First-principles data

Calculations on GeSi2 in P3m1 (-1.6% biaxial strain in the (11-20) plane) with GW (G₀W₀@PBE) yield a calculated minimum vertical band gap of 1.721 eV.
Calculations on cubic Mn<sub>3</sub>GeC in Pm-3m, #221 with DFT (PBE) yield a V/N of 10.9 Å³ per atom. Experimentally, Mn3GeC (I4/mcm) has a volume of 11.68 Å³/atom (diffraction).